DFT results

ErPdSb (space group F-43m) was studied in MS2, where its C33 equals 166 GPa, its C44 equals 55.7 GPa and its C66 equals 55.7 GPa.
Within BLYP, blue gold (AuIn2) is found to have a ΔE_f of -0.29 eV/atom. As measured, AuIn2 (Fm-3m) has a formation enthalpy of -18 kcal/mol (298.15 K).
Cu2MgSiS4 (space group Pmn21) was studied in vdW-DF2, where its volume equals 20.5 Å³/atom. Experiment gives it a volume of 18.83 Å³/atom (293 K, diffraction).
rock salt silver(I) bromide (space group Fm-3m) (using the r²SCAN-relaxed structure) was studied in HSE06 with spin-orbit coupling, where its theoretical band-gap energy equals 1.92 eV. As measured, it has a band gap of 2.81 eV (approximate).
Co3S4 (tricobalt tetrasulfide) (space group Fd-3m) was studied in BEEF-vdW, where its theoretical band-gap energy equals 0.08 eV.
Within r2SCAN+rVV10, Cs2SO4 (space group Pnma) is found to have a volume of 19.6 Å³/atom. Measurements on Cs2SO4 (Pnma) find a volume of 20.13 Å³/atom (diffraction).
Within HSE06, geikielite (MgTiO3) (space group R-3) is found to have a polycrystalline shear modulus G of 95.6 GPa, a Young's modulus (isotropic average) of 244 GPa, a ν_iso of 0.275, a C11 of 353 GPa, a C12 of 149 GPa and a C13 of 89.9 GPa.
Within RPBE, skutterudite iridium triarsenide is found to have a volume of 20.1 Å³/atom. When it is measured, the volume is 18.97 Å³/atom (diffraction).
K2CuGa3Se6 (space group C2/c) was studied in optB88-vdW, where its ΔE_f equals -0.83 eV/atom.
orthorhombic palladium diselenide (space group Pbca) (lattice parameters and atomic positions from r2SCAN+rVV10) was studied in HSE06 with spin-orbit coupling, where its theoretical band-gap energy equals 0.56 eV. In the lab, PdSe2 (Pbca) shows a band gap of 0.5 eV (layered pentagonal, optical transmission and reflection).
tetragonal strontium molybdate was studied in GGA-PBEsol (remark: the highest polar mode's), where its ν_TO(Γ) equals 802 cm⁻¹.
AlB2-type MnB2 (space group P6/mmm) was studied in GGA-PBE, where its volume equals 7.7 Å³/atom. In experiments on it, the volume is 7.93 Å³/atom (diffraction).